Simulation summary

In experiments on PdTe2 (P-3m1), the volume is 23.90 Å³/atom (113 K, diffraction). r2SCAN predicts that palladium ditelluride (PdTe2) (R-3m, no. 166) has a V/N of 27.5 Å3/atom.
r2SCAN gives ZrMo2N4 (Pbcm) a V/N of 11.3 Å3/atom.
r²SCAN+rVV10 gives tantalum ditelluride (TaTe2) (C2/m, no. 12) (non-spin-polarized) a V/N of 26.6 Å3/atom.
r2SCAN predicts that MgTa2N4 (Fd-3m, no. 227) has a V/N of 12.1 Å3/atom.
r2SCAN gives LiAg2VO4 (I-42m, no. 121) a V/N of 13.2 Å3/atom.
r2SCAN predicts that CaIn2 (Fd-3m, no. 227) has a V/N of 26.8 Å3/atom.
r²SCAN+rVV10 gives ZnGaPS (Pbcn) a V/N of 21.1 Å3/atom.
r²SCAN+rVV10 predicts that IrWSe5 (P-1, no. 2) has a V/N of 21.5 Å3/atom.